{"formula": "delafossite silver indium oxide", "case": "+1.5% biaxial strain parallel to (0001)", "xc": "PBEsol", "theoretical band gap Eg [eV]": 0.29, "experimental value": "unstrained AgInO2 (R-3m): band gap = 2.0 eV"}
{"formula": "RbI (rubidium iodide)", "sg": "Fm-3m", "case": "cell parameters taken from KI", "xc": "GW (G₀W₀@PBE)", "theoretical band gap Eg [eV]": 6.35, "experimental value": "unstrained RbI (rocksalt, Fm-3m): band gap = 6.1 eV"}
{"formula": "CuAu-ordered Ga0.5Al0.5As", "xc": "PBE", "theoretical band gap Eg [eV]": 1.09}
{"formula": "antifluorite dipotassium monosulfide", "xc": "HSE06@PBE", "theoretical band gap Eg [eV]": 3.39}
{"formula": "BeZnS2", "sg": "P-4m2", "xc": "PBE", "theoretical band gap Eg [eV]": 3.18}
{"formula": "galena (lead monosulfide)", "sg": "Fm-3m", "case": "starting from the Pmmn structure", "xc": "PBEsol", "theoretical band gap Eg [eV]": 0.19, "experimental value": "band gap = 0.4 eV (298 K)"}
{"formula": "w-boron nitride", "case": "external pressure of 9 GPa", "xc": "GW (G₀W₀@PBE)", "theoretical band gap Eg [eV]": 6.68, "experimental value": "BN (h-BN, P63/mmc) at ambient pressure: band gap = 6.1 eV"}
{"formula": "HgGa2Se4 (mercury selenogallate)", "sg": "I-4", "case": "cell parameters taken from HgGa2S4", "xc": "PBEsol", "theoretical band gap Eg [eV]": 1.02, "experimental value": "unstrained HgGa2Se4 (I-4): band gap = 1.95 eV"}